| Formula | Symmetry | Case | Functional | Remark | Result | measured |
|---|---|---|---|---|---|---|
| Pb4F7I | Cmcm | - | WC | - | calculated widest DOS gap near the Fermi level EF 2.810 eV; calculated energy gap between occupied and unoccupied states 2.810 eV | - |
| Sc6CuTe2 | P-62m | - | AM05 | - | average DOS within approximately ±0.4 eV of the Fermi level 1.153 states/eV per atom | - |
| Sc3ZnAl3Ge2 | P-62m | (10-10) surface, 11.7 Å film | DFT-LDA | - | average DOS within approximately ±0.2 eV of the Fermi level 0.396 states/eV per atom | - |
| Ta₂NbP | No. 63 | - | r2SCAN meta-GGA | - | lattice parameter a 3.430 Å; unit-cell parameter b 9.639 Å; c-axis length 7.942 Å; density ρ 12.29 g/cm3; mean distance to the closest neighbouring atom 2.548 Å; minimum nearest-neighbour distance 2.513 Å | - |
| LaCuGa | No. 157 | neutral H interstitial defect (Hᵢ), 27-atom simulation cell, with respect to the elemental phases | r²SCAN+SOC | doubtful: it includes the strain energy of another functional's geometry | formation energy -0.5 eV | - |
| Sc₂Pd₃Al | No. 164 | neutral Pd-site vacancy (V_Pd) (next to 1 Al, 6 Pd and 7 Sc), periodic cell with 48 atoms | HSE06 hybrid DFT | - | average DOS within approximately ±0.4 eV of the Fermi level 0.446 states/eV per atom | - |
| ScNbB₃(001) surface | No. 63 | t_film = 10.9 Å | r2SCAN meta-GGA | - | average DOS within approximately ±0.2 eV of the Fermi level 0.372 states/eV per atom | - |
| Mg₉La₁₆Y₂ | No. 8 | two solute atoms far from each other | PET-MAD-S 1.6 (machine-learned potential) | - | binding energy Eb of the defect pair (negative for attraction) 0.001 eV | - |
| Fe4SiGe3 | Im-3m | - | HSE06 hybrid DFT | - | average DOS within approximately ±0.4 eV of the Fermi level 0.115 states/eV per atom | - |
| Ti7Nb3Ga3Sb3 | P-62m | neutral Ti vacancy (8-fold site), 32-atom cell | AM05 | - | average DOS within approximately ±0.4 eV of the Fermi level 0.915 states/eV per atom | - |
| Zr₄PtGa | No. 97 | Hf at the Zr position (Hf_Zr), 1 of 16 replaced | r2SCAN meta-GGA | - | substitution energy 0.1 eV | - |
| Mg₃Zn₂Sn(110) surface | No. 123 | t_film = 9.4 Å | BEEF-vdW | - | work function 3.9 eV | - |
| In₂Ga₅P₂As₅ | No. 1 | Cd at the In position (Cd_In) (next to 4 As), 1 of 4 replaced | r²SCAN+D3(BJ)-ATM | doubtful | substitution energy 0.9 eV | - |
| La3PdGa3Ge2 | P-62m | Bi substituting for Ge, 16.7% Bi | r2SCAN meta-GGA | - | lattice parameter a 7.409 Å; c-axis length 4.433 Å; mean dopant-site bond length (CN = 9) 3.212 Å; ΔV/V (per-atom volumes) 2.745 % | - |
| Pt₈Al₂₁ | No. 88 | - | r²SCAN-L | - | average DOS within approximately ±0.4 eV of the Fermi level 0.207 states/eV per atom | - |
| Hf₄CuSi | No. 124 | neutral Si-site vacancy (V_Si), 24-atom simulation cell, with respect to the elemental phases | DFT (PBEsol) | - | formation energy 3.6 eV | - |
| ordered Cd₀.₂Hg₀.₆Zn₀.₂Se | No. 44 | As at the Se position (As_Se) (site 4 of 5), 1 of 15 replaced | HSE06 hybrid DFT | - | calculated widest DOS gap near the Fermi level EF 0.376 eV; calculated energy gap between occupied and unoccupied states 0.000 eV | - |
| Bi₂Sb₂Te₃(112̄0) surface | No. 166 | t_film = 8.7 Å | PET-OMat-S+D3(BJ) (machine-learned potential) | - | surface energy 0.6 J m-2 | - |
| Ba5As2 | C2/c | (001) surface, 8.6 Å film | DFT (PBEsol) | - | average DOS within approximately ±0.2 eV of the Fermi level 0.957 states/eV per atom | - |
| Cu₃SbS₄ | No. 215 | - | r2SCAN meta-GGA | - | lattice parameter a 5.371 Å | - |
| Pt₂AuCu | No. 194 | - | HSE06 hybrid DFT | - | calculated band gap 0.0 eV | - |
| Sc2IrCu | Fm-3m | neutral Cu vacancy, 32-atom cell, from the pure elements | vdW-DF3-opt2 | doubtful: it includes the strain energy of another functional's geometry | formation energy 0.6 eV | - |
| ordered K₀.₅Na₀.₅TlO | No. 8 | Zn at the Tl position (Zn_Tl) (site 1 of 2), 1 of 12 replaced | WC | doubtful | net spin magnetisation per cell 0.001 μ_B; largest single-site spin moment (m_max) 0.000 μ_B | - |
| LaY₃O₆ | No. 146 | neutral Y-site vacancy (V_Y) (site 3 of 3), periodic cell with 70 atoms | r²SCAN+rVV10 | - | net spin magnetisation per cell 3 μ_B; largest single-site spin moment (m_max) 0.631 μ_B | - |
| NbTi2Si2C5 | P3m1 | B substituting for C (next to 3 Si and 1 Ti), 1 in 15 | MACE-MPA-0 (machine-learned potential) | - | substitution energy 1.4 eV | - |
| Y₂GaSi₂ | - | slab cut parallel to the (100) plane, about 8 Å thick, orientation given in the ordered crystal's axes, with lanthanum in place of the outermost yttrium | r2SCAN meta-GGA | - | average DOS within approximately ±0.2 eV of the Fermi level 0.584 states/eV per atom | - |
| SrPtPoO₆(112̄0) surface | No. 149 | t_film = 8.1 Å | HSE06 hybrid DFT | - | calculated minimum direct energy gap 1.336 eV | - |
| CaMg₄Pd₂(001) surface | No. 136 | t_film = 8.8 Å | SCAN+rVV10 | doubtful: it includes the strain energy of another functional's geometry | surface energy 1.1 J m-2 | - |
| Cs4TeHI | I4mm | - | r2SCAN meta-GGA | without LO-TO splitting | top zone-centre optical mode 613 cm-1 | - |
| Cd₂ZnSe₃(112̄0) surface | No. 156 | t_film = 4.2 Å | HISS | - | calculated band gap 3.3 eV | bulk Cd2ZnSe3 (alloy, P63mc): band gap = 1.99 eV (295 K, photoluminescence) |
| Ti2V3Fe | R-3m | neutral Ti-on-V antisite, 24-atom cell | r2SCAN meta-GGA | - | average DOS within approximately ±0.4 eV of the Fermi level 1.071 states/eV per atom | - |
| ordered ZnS₀.₂₅Se₀.₂₅Te₀.₅ | No. 82 | neutral Te-site vacancy (V_Te) (site 1 of 2), 32-atom simulation cell, with respect to the elemental phases | r2SCAN meta-GGA | - | formation energy 3.2 eV | - |